Calculations on Fe3Co3Ga2C (space group P4mm) (at 1.5 GPa) with PBE yield a magnetic moment of 0.81 μB/atom.
Calculations on BaCaMn₂Bi₄ (space group P4mm, tetragonal) with PBEsol (remark: not the ground state) yield a spin polarisation of the electronic states near the Fermi level of -15.27 % and a maximum spin magnetic moment on a single atom of 3.638 Bohr magnetons.
With PBE, we obtain for Ni2PAsS2 (space group P21) (-1% biaxial strain in the (001) plane) a lattice parameter along the a axis of 5.572 angstrom, a lattice parameter b of 5.576 angstrom, a c of 5.674 angstrom, a density ρ of 5.414 g cm⁻³, a mean NN distance of 2.250 angstrom and a shortest bond length from As to its first coordination sphere of 2.305 angstrom.
With HSE06, we obtain for Al₅InN₆ (space group P31m, trigonal) (+1.5% biaxial strain in the (0001) plane) a theoretical E_g^dir of 3.951 eV.
With PBEsol, we obtain for TaCrN₂ (space group P3m1, trigonal) (spins ferromagnetic) a lattice parameter along the a axis of 3.119 angstrom, a c of 5.420 angstrom, a density ρ of 9.493 g cm⁻³ and a mean NN distance of 1.909 angstrom.
With PET-OMat-S (machine-learned potential), we obtain for B20 MnSi (space group P2₁3, cubic) (+3% biaxial strain in the (111) plane) an average volume per atom of 12.1 Å³/atom. In experiments on unstrained MnSi (P213), the volume is 11.82 Å³/atom (diffraction).
With HSE06@PBE, we obtain for rutile-type BeF₂ (space group P4₂/mnm, tetragonal) a theoretical band gap E_g of 11.53 eV.
With MACE-MPA-0 (machine-learned potential), we obtain for LaTiSc₂O₆ (space group I4̄2m, tetragonal) (remark: without LO-TO splitting) a highest optical phonon frequency at Γ of 798 cm-1.
With LDA, we obtain for Pb₃ZrTi₂O₉ (space group Cmmm, orthorhombic) (remark: doubtful: it includes the strain energy of another functional's geometry) a formation energy per atom of -2.63 eV per atom.
With r2SCAN, we obtain for VSiC₂ (space group P6₃mc, hexagonal) (-0.75% uniaxial strain along [1-100]) a theoretical band gap E_g of 0.00 eV.
With PBEsol, we obtain for Li₅Cl₄Br (space group I4/mmm, tetragonal) (at 16 GPa) (remark: without LO-TO splitting) a highest optical phonon frequency at Γ of 483 cm-1. In the lab, LiBr0.2Cl0.8 (alloy, Fm-3m) shows a highest zone-centre phonon of 189 cm⁻¹ (film, 295 K, far-infrared transmission minimum).
Calculations on PtPdSi2 (space group Cc) (+2% biaxial strain in the (010) plane) with PBE yield a lattice parameter along the a axis of 7.243 angstrom, a lattice parameter b of 11.92 angstrom, a c of 5.753 angstrom, a density ρ of 9.565 g cm⁻³, a mean NN distance of 2.457 angstrom and a shortest bond length from Si to its first coordination sphere of 2.439 angstrom.
With SCAN, we obtain for Zr₃NbN₄ (space group Pm3̄m, cubic) (remark: doubtful: it includes the strain energy of another functional's geometry) a formation energy per atom of -1.74 eV per atom.
With SevenNet-l3i5 (machine-learned potential), we obtain for ZrV₃Si₈ (space group C222, orthorhombic) a formation energy per atom of -0.46 eV per atom.
With PBEsol, we obtain for Pb2Pd3Al (space group R-3m) an electronic density of states near the Fermi level (within about 0.2 eV) of 0.550 states/eV per atom.
With PBEsol, we obtain for MgAgZn₂ (space group Fm3̄m, cubic) (at 8 GPa) (remark: without LO-TO splitting) a highest optical phonon frequency at Γ of 281 cm-1.